| Formula | Space group | Case | Method | Remark | Result | observed |
|---|---|---|---|---|---|---|
| Cu2 In1 Mg1 | P4/mmm | - | PET-OMat-S (machine-learned potential) | - | atomic volume 16.2 Å^3/atom | - |
| Cs5AuO2Se | P4/mmm | - | r2SCAN+D4 | - | ε∞ (isotropic average) 3.387; zero-frequency electronic refractive index (directional average) 1.840 | - |
| Ag1 Y1 Zn4 | P6/mmm | - | PBEsol | - | calculated energy gap 0.00 eV | - |
| Al2 Ga1 N6 Sc3 | P-3m1 | - | PET-OMAD-S (machine-learned potential) | without LO-TO splitting | highest phonon wavenumber at q = 0 (without LO–TO splitting) 706 cm^-1 | - |
| GaAl3N4 | P-4m2 | +2% biaxial strain in the (100) plane | evGW0@PBEsol | - | calculated minimum direct energy gap 4.702 eV | Al0.75Ga0.25N (alloy, wurtzite, P63mc): band gap 5.25 eV (film, 300 K, deep-UV photoluminescence) |
| S2 Se1 Te3 Zn6 | Cm | - | PET-MAD-S 1.6 (machine-learned potential) | - | formation energy -0.72 eV per atom | - |
| Cl4 Fr2 Sn1 | I4/mmm | - | r2SCAN | - | formation energy -1.78 eV per atom | - |
| Cl4 Cu1 Ga1 | I-4 | - | PBEsol | - | atomic volume 25.2 Å^3/atom | Cl4 Cu1 Ga1 (P-42c): volume 24.90 Å³/atom (288 K, diffraction) |
| Al1 Bi1 Li1 O6 Sc1 | R3 | +3% uniaxial strain along [1-100], other dimensions held | PBEsol | - | energy relative to the unstrained structure 6.929 meV/atom; applied uniaxial stress (σ > 0 for tension) 6.577 GPa | - |
| strontium disulfide (SrS2) | I4/mcm | - | PBEsol | - | calculated energy gap 1.14 eV | SrS2 (C2/c): band gap 2.47 eV (nanostructure, diffuse reflectance) |
| Al1 Ga1 In1 Sb4 Y1 | Pm | - | BLYP | doubtful: it includes the strain energy of another functional's geometry | formation energy -0.34 eV per atom | - |
| O8 Pd1 Sr1 V2 | P-3 | - | LDA+U | - | lowest ω_opt(Γ) (< 0 if imaginary) 53.79 cm^-1; ε∞ (isotropic average) 5.848; zero-frequency electronic refractive index (directional average) 2.418; birefringence Δn (ne − no) -0.196 | - |